DFT results

With HSEsol, we obtain for the (11-20) surface of Cd4HgSe5 (R3m) (4.3 Å film) a calculated smallest direct gap of 2.494 eV.
Calculations on a neutral Cu interstitial in LaSe2 (C2/m) (24-atom cell) with r2SCAN+SOC yield a calculated widest gap in the density of states around E$_F$ of 0.871 eV and a calculated E$_{LUMO}$ − E$_{HOMO}$ of 0.000 eV. As measured, LaSe2 (P21/c) has a band gap of 1.06 eV (film, optical transmission).
Calculations on a neutral vacancy on the In sublattice (VIn) (site 4 of 5) in Pd$_2$Ni$_2$AgIn$_5$ (P3m1) (periodic cell with 30 atoms) with PBEsol yield a density of states within about 0.4 eV of the Fermi energy of 0.456 states/eV per atom.
With r2SCAN+rVV10, we obtain for neutral interstitial Ge (Ge$_{i}$) in Y$_4$FeGe$_8$ (Pmm2) (periodic cell with 26 atoms) a density of states within about 0.4 eV of the Fermi energy of 0.394 states/eV per atom, a near-E$_F$ spin polarization of -18.85 %, a net magnetic moment of the simulation cell (spin only) of 3.739 μ_B and a max. atomic spin moment m$_s$ of 1.821 μ_B.
Calculations on a neutral vacancy on the O sublattice (VO) (site 2 of 3) in Sr$_2$AlBiO$_6$ (P2$_1$/c) (periodic cell with 40 atoms) with DD-RSH-CAM yield a calculated widest gap in the density of states around E$_F$ of 3.172 eV and a calculated E$_{LUMO}$ − E$_{HOMO}$ of 3.172 eV.
Calculations on Ge$_5$Si (P2$_1$) with HSE06 yield a calculated widest gap in the density of states around E$_F$ of 0.572 eV and a calculated E$_{LUMO}$ − E$_{HOMO}$ of 0.572 eV.
With WC, we obtain for Ag$_2$Ga$_4$As$_2$SeS$_3$ (C2) a calculated energy gap of 0.00 eV.
Calculations on a neutral vacancy on the H sublattice (VH) (5-fold site) in Fr$_2$MgH$_4$ (I4/mmm) (periodic cell with 63 atoms) with r²SCAN yield a net magnetic moment of the simulation cell (spin only) of 1 μ_B and a max. atomic spin moment m$_s$ of 0.026 μ_B.